{"compound": "LaIrP", "space_group": "P63/mmc", "method": "DFT (r2SCAN)", "cell volume per atom [A^3/atom]": 20.8}
{"compound": "Au2Ag8InSb", "space_group": "C2/m", "system": "at 2.5 GPa", "method": "hybrid DFT (HSE06)", "cell volume per atom [A^3/atom]": 18.1}
{"compound": "Ni5Pd3Ag2", "space_group": "C2", "method": "GAM", "cell volume per atom [A^3/atom]": 14.3}
{"compound": "tetragonal Mg6NiPtPd4", "space_group": "No. 139", "system": "+0.8% uniaxial strain along [001]", "method": "hybrid DFT (HSE06)", "cell volume per atom [A^3/atom]": 15.5}
{"compound": "L12 TiPt3", "space_group": "No. 221", "system": "-1% uniaxial strain along [111]", "method": "DFT-PBEsol", "cell volume per atom [A^3/atom]": 14.8, "lab value": "unstrained TiPt3 (Pm-3m): volume 14.80 Å³/atom (diffraction)"}
{"compound": "trigonal WPt2S2Se4", "space_group": "No. 156", "method": "rVV10", "cell volume per atom [A^3/atom]": 21.3}
{"compound": "perovskite KTaO3", "system": "+1% uniaxial strain along [111]", "method": "hybrid DFT (HSE06)", "cell volume per atom [A^3/atom]": 12.7, "lab value": "unstrained KTaO3 (Pm-3m): volume 12.69 Å³/atom (298 K, diffraction)"}
{"compound": "rhombohedral Zn2CdTeO6", "space_group": "No. 146", "method": "DFT (r2SCAN)", "cell volume per atom [A^3/atom]": 11.6}
{"compound": "BaAlSiF", "space_group": "P4/nmm", "method": "DFT-PBEsol", "cell volume per atom [A^3/atom]": 21.1}
{"compound": "K4IBrCl2F4", "space_group": "Amm2", "system": "-3% biaxial strain in the (001) plane", "method": "DFT-PBEsol", "cell volume per atom [A^3/atom]": 23.4}
{"compound": "titanite-type CaGe2O5", "space_group": "No. 15", "system": "-1% uniaxial strain along [010]", "method": "DFT (r2SCAN)", "cell volume per atom [A^3/atom]": 11.4, "lab value": "unstrained CaGe2O5 (P1): volume 11.28 Å³/atom (diffraction)"}
{"compound": "tetragonal BaAgGa3", "space_group": "No. 107", "system": "+2.4% biaxial strain in the (001) plane", "method": "DFT (r2SCAN)", "cell volume per atom [A^3/atom]": 23.6}